[HSE06@PBE] wurtzite AlAs: computed smallest direct gap = 2.487 eV [measured: AlAs (F-43m): smallest direct gap 3.1 eV (300 K, at Gamma)]
[PBE] trigonal CaAl₂PbSi in P3m1, no. 156, (112̄0) face, 8.7 Å slab: computed smallest direct gap = 0.403 eV
[PBEsol] trigonal Pb₃SeTe₂ in P3̄m1, no. 164, (101̄0) face, 15.5 Å slab: computed smallest direct gap = 0.526 eV
[PBE0@PBE] monoclinic YNbO₄ in P2/c, no. 13, (0 0 1) face, 10.5 Å slab: computed smallest direct gap = 6.320 eV [measured: bulk YNbO4 (C2/c): band gap 4.1 eV]
[PBE] trigonal MgZn₃S₂Se₂ in P3m1, no. 156: computed smallest direct gap = 1.454 eV
[PBE] Cd2SeTe in P3m1, (11-20) surface, 8.9 Å film: computed smallest direct gap = 1.559 eV
[HSE06@PBE] WSTe in R3m: computed smallest direct gap = 1.998 eV
[revPBE+D3(BJ)] Cd3ZnTe4 in Cm, (010) surface, 11.3 Å film: computed smallest direct gap = 1.719 eV
[PBEsol] In3Al3SbP2As3 in P31m, (10-10) surface, 6.2 Å film: computed smallest direct gap = 1.166 eV
[LDA] orthorhombic Cd₂SnO₄: computed smallest direct gap = 0.502 eV
[PBE0@PBE] antifluorite K₂PtCl₆, (1 1 0) face, 6.9 Å slab: computed smallest direct gap = 4.273 eV
[TPSS] orthorhombic ordered Ge₀.₅Si₀.₅O₂ in Cmmm, no. 65, (1 0 0) face, 12.3 Å slab: computed smallest direct gap = 3.186 eV
[revPBE+D3(BJ)] alpha-quartz SiO₂ in P3₂21, no. 154: computed smallest direct gap = 6.288 eV [measured: SiO2 (P42/mnm): optical gap 8.75 eV (single crystal, 290 K, optical absorption threshold)]
[PBE0@PBE] orthorhombic Li₂Bi₂Se₃S in Imm2, no. 44: computed smallest direct gap = 1.433 eV
[PBE+D3(BJ)] WMoS2Se2 in Pm, sheet, 2 layers: computed smallest direct gap = 0.932 eV [measured: WMoS2Se2 (alloy, P63/mmc): optical gap 1.74 eV (nanostructure, UV-Vis absorbance)]
[HSE06@PBE] orthorhombic ordered GeS₀.₅Se₀.₅ in Pmc2₁, no. 26, nanosheet, 1-layer: computed smallest direct gap = 2.032 eV [measured: bulk GeS0.5Se0.5 (alloy, Pnma): smallest direct gap 1.38 eV (polarised absorption and photoreflectance)]
[HSE06@PBE] ferroelectric orthorhombic ZrO₂, (1 0 0) face, 10.6 Å slab: computed smallest direct gap = 5.630 eV [measured: bulk ZrO2 (monoclinic, P21/c): smallest direct gap 5.3 eV (electron energy loss spectroscopy)]
[HSE06] trigonal Ga₂AlAs₃ in P3m1, no. 156, (112̄0) face, 10.1 Å slab: computed smallest direct gap = 1.779 eV
[HSE06] Na3Bi in Fm-3m (remark: doubtful: the gap is so narrow that the bands may be crossed or inverted): computed smallest direct gap = 0.130 eV [measured: Na3Bi (bilayer (two triple layers), (001) oriented, P63/mmc): band gap 0.41 eV (few layers, film, 2 layers, 5 K, scanning tunnelling spectroscopy)]
[HSE06] trigonal Sr₂CaF₆ in P3̄m1, no. 164: computed smallest direct gap = 9.480 eV
[HSE06] TiO₂-II in Pbcn, no. 60, (0 0 1) face, 9.8 Å slab: computed smallest direct gap = 4.086 eV [measured: bulk TiO2 (anatase, I41/amd): smallest direct gap 3.5 eV]
[HSE06@PBE] wurtzite BN, (112̄0) face, 7.6 Å slab: computed smallest direct gap = 5.738 eV [measured: BN (hexagonal (layered), P63/mmc): smallest direct gap 6.42 eV (film, 300 K, photocurrent excitation spectroscopy)]
[PBEsol] rhombohedral Ga₃Al₂NP₄ in R3m, no. 160, (112̄0) face, 7.5 Å slab: computed smallest direct gap = 1.464 eV
[LDA] tetragonal YSc₂InN₄ in I4/mmm, no. 139: computed smallest direct gap = 0.588 eV
[r2SCAN] rhombohedral AlBAs₂ in R3m, no. 160, (112̄0) face, 9.2 Å slab: computed smallest direct gap = 1.071 eV
[PBEsol+D3(BJ)] Cd3SSeTe in Imm2, (100) surface, 8.9 Å film: computed smallest direct gap = 1.165 eV
[HSE06@PBE] orthorhombic Ca₂SnO₄ in Pbam, no. 55, (1 0 0) face, 8.6 Å slab: computed smallest direct gap = 3.308 eV [measured: bulk Ca2SnO4 (Pbam): band gap 5.05 eV]
[PBEsol] α-LiAlO2 in R-3m: computed smallest direct gap = 6.500 eV
[HSE06@PBE] tetragonal SiS₂ in I4̄2d, no. 122, (1 1 0) face, 10.0 Å slab: computed smallest direct gap = 3.605 eV
[HSE06@PBE] monoclinic InGaSeTe in Cm, no. 8, nanosheet, 3-layer slab: computed smallest direct gap = 1.238 eV
[PBE0@PBE] zincblende SnC in F4̄3m, no. 216: computed smallest direct gap = 2.068 eV
[PBE] orthorhombic In₄GaP₂As₃ in Imm2, no. 44, (1 0 0) face, 4.2 Å slab: computed smallest direct gap = 1.291 eV